triclinic HfSnS3Se (P-1, No. 2), N_S defect (site 1 of 3), 1 in every 12 substituted
functional: rVV10
net spin moment of the cell: 0.961 μB
largest spin moment on one atom: 0.611 μB

monoclinic Y2ZnSn (010) (P2_1/m, No. 11), t_film = 8.4 Å
functional: r2SCAN
mean distance to the nearest neighbour: 2.851 Å
distance between the film's outermost nuclei: 6.492 Å
shortest distance between two atoms: 2.703 Å

orthorhombic Co5NiAl6 (Immm, No. 71)
functional: PBEsol
spin polarisation near the Fermi level: 7.76 %
largest spin moment on one atom: 0.181 μB

La2Pt3InGa4 (C222), Cd substituting for Ga (site 1 of 3), 1 in 12
functional: rev-vdW-DF2
density of states within about 0.4 eV of the Fermi level: 0.572 states/eV per atom

Fe2Al (I4/mmm)
functional: MEAM (force field)
remark: without LO-TO splitting
highest zone-center phonon frequency: 359 cm-1

full-Heusler TiPd2Sn (110), t_film = 4.5 Å
functional: r2SCAN+D3(BJ)
density of states within about 0.2 eV of the Fermi level: 0.935 states/eV per atom

NiAu3 (P4/mmm), Cu substituting for Au (next to 12 Au), 1 in 24
functional: PET-OMat-S (machine-learned potential)
substitution energy: -0.01 eV

GdNbO4 (C2/c)
functional: DD-PBE0
theoretical widest gap near the Fermi level: 5.405 eV
theoretical gap between filled and empty levels: 5.405 eV
largest spin moment on one atom: 6.931 μB
measured: band gap = 4.93 eV (monoclinic fergusonite, powder, UV-vis diffuse reflectance)

hexagonal iridium (P6_3/mmc, No. 194)
functional: PBEsol
density of states within about 0.2 eV of the Fermi level: 0.995 states/eV per atom
mean Fermi velocity: 5.720 10⁵ m/s

orthorhombic InAu2Sb (100) (Pmmn, No. 59), t_film = 6.5 Å
functional: LDA
remark: doubtful: it includes the strain energy of another functional's geometry
surface energy: 1.00 J/m2

tetragonal HfNbTi3C5 (110) (I4mm, No. 107), t_film = 6.6 Å
functional: PBEsol
density of states within about 0.2 eV of the Fermi level: 0.182 states/eV per atom

monoclinic Al4NAsBiSb (Pm, No. 6)
functional: PET-OMAD-S (machine-learned potential)
elastic Debye temperature: 267.8 K

orthorhombic ZrRhPdNi (Pmmm, No. 47), Au_Rh defect, 1 in every 8 substituted
functional: WC
density of states within about 0.4 eV of the Fermi level: 0.762 states/eV per atom
largest spin moment on one atom: 0.001 μB

FeRhNi2 (P4/mmm), Cu substituting for Fe, 25% Cu
functional: AM05
density of states within about 0.4 eV of the Fermi level: 1.226 states/eV per atom
spin polarisation near the Fermi level: -9.22 %
net spin moment of the cell: 14.79 μB
largest spin moment on one atom: 2.815 μB

Fe13Ge3 (Pm-3m), Mo substituting for Ge, 1 in 6
functional: MACE-MPA-0 (machine-learned potential)
substitution energy: 0.77 eV

β-cobalt(II) pyrophosphate (110), t_film = 5.0 Å
functional: PBEsol
electron affinity: 5.59 eV